formula & symmetry & system & theory & result & expt. \\
\hline
NbLiO$_2$ & P3m1, no. 156 & - & SevenNet-l3i5 (machine-learned potential) & mean atomic volume 10.6 Å³/atom & NbLiO2 (P63/mmc): volume 9.66 Å³/atom (diffraction) \\
4H-SiC & P6$_3$mc, no. 186 & -1% (0001) biaxial strain & GW (G₀W₀@PBE) & calculated minimum vertical band gap 4.248 eV & unstrained SiC (cubic, F-43m): smallest direct gap 6.0 eV (300 K) \\